DFT results

Crystal, Space group, Case, Functional, Remark, Result, lab value
orthorhombic LaInO3, Pnma, -, HSE06+D3, -, ΔH_f -2.70 eV per atom, -
Ti2Ag, I4/mmm, -, optB86b-vdW, -, ΔH_f -0.07 eV per atom, "formation enthalpy -6.901 kJ/mol (powder, direct synthesis calorimetry)"
Cd4P2I3, Pbca, -, r2SCAN0, -, calculated energy gap 3.30 eV, -
InI, Cmcm, using the r2SCAN-rVV10 relaxed structure, B3LYP, it relaxed far from the starting structure, calculated energy gap 2.04 eV, -
cubic Mg2Ge, -, -, LAK, -, aggregate shear modulus 50.8 GPa; polycrystalline elastic modulus E 116 GPa; isotropic Poisson's ratio 0.146; single-crystal elastic constant C11 122 GPa; single-crystal elastic constant C12 21.0 GPa; single-crystal elastic constant C13 21.0 GPa, "shear modulus 46.9 GPa (single crystal, isotropic average of measured single-crystal elastic constants), C11 118 GPa (single crystal, 298 K, adiabatic), C12 23 GPa (single crystal, 298 K, adiabatic)"
Fe3Al2Si4, Cmcm, -, r2SCAN+D4, -, net magnetization 0.00 μB per atom, -
spinel CoCr2O4, Fd-3m, -, DFT (PBE), "of the electrons alone, at long wavelengths", refractive index (RI) 3.31; birefringence δ 0.000, -
SrSn2Se4, Fdd2, -, revPBE, it relaxed far from the starting structure, cell parameter a 22.100 Å; unit-cell parameter b 21.883 Å; cell length c 15.749 Å, "a = 21.892, b = 21.893, c = 13.547 Å (293 K, diffraction, on the paper's own axes)"
KLuW2O8, C2/c, -, r2SCAN+rVV10, the highest polar mode's, zone-center transverse-optic mode frequency ω_TO 930 cm-1, -
BeAl2O4, Pnma, -, hybrid DFT (HSE06), -, static dielectric constant κ 8.8, static permittivity 8.93 (chrysoberyl)
Mn3B4, Immm, -, r2SCAN+rVV10, -, site-resolved spin magnetic moment of Mn 2.44 μ_B, "ordered moment 2.92 μB (orthorhombic, for Mn, 4.2 K, Mn I site)"
alpha-NiS, P63/mmc, -, BLYP, -, cell parameter a 3.540 Å; cell length c 5.397 Å, "a = 3.44, c = 5.35 Å (hexagonal)"
NaSi3BO8, P-1, -, "PET-OMat, Reuss's bound at 300 K, on a structure that the potential relaxed and DFT didn't", -, bulk modulus B 61 GPa, "bulk modulus 69.8 GPa (triclinic feldspar, B ordered in T1o, single crystal, 300 K, high-pressure single-crystal X-ray diffraction)"
ThOSe, P4/nmm, -, BEEF-vdW, -, calculated energy gap 0.96 eV, "band gap 1.65 eV (single crystal, single-crystal optical absorption)"
CoPS3, C2/m, -, PBE0, -, calculated minimum direct band gap 3.66 eV, -
α-Al2O3, R-3c, -, RPBE, -, ΔH_f -2.78 eV per atom, "formation enthalpy -400.4 kcal/mol (α, 298.16 K)"